crystal & space group & case & measured & method & remark & result \\
\hline
Cs₄Mg₂Cd₂Sb₃As & Fmm2 & under 1.5 GPa pressure & - & DFT-PBEsol & doubtful: the gap is so narrow that the bands may be inverted & hole mass (harmonic mean over directions) 0.363 m_e \\
molybdenum arsenide Mo₂As₃ & C2/m & - & - & CHGNet 0.3.0 (machine-learned potential) & - & volume 17.6 Å³ per atom \\
TiWS₂Se₂ & P3̄m1 & - & - & HSE06+D3(BJ) & - & volume 18.5 Å³ per atom \\
wolframite-type NiMoO₄ & - & +0.8% uniaxial strain parallel to [010] & - & DFT-PBEsol & - & volume 10.3 Å³ per atom \\
copper indium tin selenide CuInSnSe₄ & Imma & - & - & DFT-r2SCAN & doubtful: the gap is so narrow that the bands may be crossed or inverted & calculated smallest direct gap 0.324 eV \\
MnCo2PtNi4 & P4/mmm & - & - & SevenNet-0 (machine-learned potential) & - & shear modulus (Hill average) 63.00 GPa; Young's modulus (Hill average) 172.1 GPa; elastic constant C11 265.5 GPa; elastic constant C12 198.8 GPa; elastic constant C13 183.7 GPa; elastic constant C33 260.3 GPa \\
indium sulfide InS & Pnnm & uniaxial ε_[100] = +3%, ε⊥ = 0 & - & TASK & doubtful & hole mass (harmonic mean over directions) 0.721 m_e \\
scandium niobium oxide ScNbO₄ & P4̄m2 & - & ScNbO4 (P2/c): optical gap 4.8 eV (from a fit with excitons, not a Tauc plot, at room temperature, by diffuse reflectance, on a powder) & WC & - & calculated smallest direct gap 2.166 eV \\
CsSnSb & P63mc & - & - & vdW-DF-C09 & - & bulk modulus 25 GPa \\
intermetallic ScPd₂Ga₄ & R3̄m & +1% uniaxial strain parallel to [112̄0] & - & HSE12s & - & calculated band gap 0.00 eV \\
lutetium gallium aluminum phosphide LuGa₂Al₄P₇ & Imm2 & - & - & PET-OMAD-S (machine-learned potential) & - & volume 21.4 Å³ per atom \\
magnesium gold aluminum silicide Mg₄Au₈Al₃Si & Pm3̄m & - & - & DFT-r2SCAN & - & formation energy -0.39 eV per atom \\
intermetallic La₂Cu₃ZnSn₄ & P4̄m2 & biaxial ε∥ = +0.75%, (001) plane & - & PET-OMat-S (machine-learned potential) & - & energy relative to the unstrained cell 0.484 meV/atom; mean in-plane stress, positive in tension 0.467 GPa \\
InAl₆As₃Sb₄ & R3m & - & - & MACE-MPA-0 (machine-learned potential) & - & lowest optical phonon at the zone centre (negative if imaginary) 25.99 cm⁻¹ \\
C6H12N2S4 & P-1 & at 4 GPa & - & r2SCAN+D3(BJ) & without LO-TO splitting & highest zone-center phonon 3271 cm⁻¹ \\
intermetallic Co₂NiAg₃ & P3m1 & - & - & EAM (force field) & without LO-TO splitting & highest zone-center phonon 267 cm⁻¹ \\
intermetallic TiNi₂Al₅ & I4/mmm & - & - & BLYP & - & density of states within about 0.2 eV of the Fermi level 0.328 states/eV per atom \\
barium bismuth oxide Ba₃BiO & Pm3̄m & biaxial ε∥ = -1%, (111) plane & - & DFT-HSE06 & - & calculated band gap 0.00 eV \\
YFeIn5 & P4/mmm & - & - & WC & not the ground state & density of states within about 0.2 eV of the Fermi level 0.739 states/eV per atom; spin polarisation near the Fermi level -46.31 %; largest spin moment on one atom 1.606 μB \\
Mg₃HgS₃Se & Amm2 & lattice fixed to that of Cd₃HgS₃Se & - & v2-sregTM & - & hole mass (harmonic mean over directions) 0.507 m_e \\
scandium tin nitride Sc₃SnN₂ & P6₃/mmc & - & - & DFT-r2SCAN & - & bulk modulus 138 GPa \\
rhenium ruthenium antimonide ReRu₂Sb & Fm3̄m & lattice fixed to that of MnRu₂Sb & - & DFT-r2SCAN & doubtful & elastic constant C11 287.6 GPa; elastic constant C12 316.3 GPa; elastic constant C44 156.9 GPa \\
ZrPt3Ge2Si2 & Pm & - & - & DFT-PBEsol & - & formation energy -0.53 eV per atom \\
CaAu₂SiS₄ & I222 & - & - & DFT (LDA) & - & hole mass (harmonic mean over directions) 0.587 m_e \\
intermetallic Zr₂TiMo₉ & Immm & - & - & DFT-r2SCAN & - & density 9.178 g/cm³; mean distance to the nearest neighbour 2.716 Å; lattice constant a 4.517 Å; lattice constant b 9.107 Å; lattice constant c 9.623 Å; mean distance from the Zr site to its 14 nearest neighbours 2.976 Å \\
yttrium iron germanide YFe₂Ge₂ & I4/mmm & biaxial ε∥ = +0.75%, (001) plane & - & DFT-r2SCAN & doubtful: it relaxed to a cell whose proportions differ from the given one's by over 8% & density of states within about 0.2 eV of the Fermi level 0.363 states/eV per atom; spin polarisation near the Fermi level -19.10 %; largest spin moment on one atom 2.747 μB; energy relative to the unstrained cell 1.123 meV/atom; mean in-plane stress, positive in tension 1.539 GPa \\
InGaB₂N₄ & P3m1 & - & - & DFT-r2SCAN & - & hole mass (harmonic mean over directions) 0.612 m_e; median energy of the optical transitions 8.044 eV \\
intermetallic SrMg₄Ag₅ & P4/mmm & - & - & PET-OMat-S (machine-learned potential) & without LO-TO splitting & highest zone-center phonon 240 cm⁻¹ \\
intermetallic CaLa₂CoBi & Imma & biaxial ε∥ = -0.5%, (001) plane & - & DFT-PBEsol & - & volume 28.1 Å³ per atom \\
intermetallic Nb₄FeIr₃ & I4/mmm & - & - & DFT-r2SCAN & - & lowest optical phonon at the zone centre (negative if imaginary) 85.91 cm⁻¹ \\
titanium manganese arsenide TiMnAs & P6̄2m & parallel spin alignment & - & AM05 & - & magnetic moment 0.13 μB per atom \\
BaCdZn2 & R3m & - & - & DFT (LDA) & doubtful: it includes the strain energy of another functional's geometry & formation energy -0.14 eV per atom \\